Computed values

NbBi2O6 [Pbca], at 20 GPa by r2SCAN -> density of states within about 0.4 eV of the Fermi energy 0.332 states/eV per atom
ceria (CeO2), +2% uniaxial strain along [110], other dimensions held by PBE (remark: without LO-TO splitting) -> highest optical phonon frequency at Γ 416 1/cm; vs experimental value: unstrained CeO2 (fluorite, Fm-3m): highest zone-centre phonon = 465 cm⁻¹
Sr2HfSnO6 [C2/m], +1% biaxial strain in the (001) plane by AM05 -> mean atomic volume 13.6 Å3/atom
InAlSb2 [P-4m2] by PBE0 -> calculated band gap E_g 1.96 eV
AgAu2Sb [R-3m], at 4.5 GPa by r2SCAN -> density of states within about 0.2 eV of the Fermi energy 0.368 states/eV per atom
BaTiO3 [Amm2] by HSEsol -> calculated band gap E_g 3.77 eV; vs experimental value: BaTiO3 (perovskite, P4mm): band gap = 3.3 eV (approximate)
titanium dioxide (anatase), +1% uniaxial strain along [110], other dimensions held by GW (G0W0 from PBEsol) -> calculated direct band gap 3.898 eV; vs experimental value: unstrained TiO2 (anatase, I41/amd): smallest direct gap = 3.98 eV (experiment quoted from earlier work)
L12 Pt3Pb by optB88-vdW -> C44 61.19 GPa, Poisson's ratio (Voigt–Reuss–Hill average) 0.381, polycrystalline P-wave velocity 3.587 km/s, transverse wave speed c_T in a polycrystalline solid 1.575 km/s, Debye temperature from elastic constants 202.5 K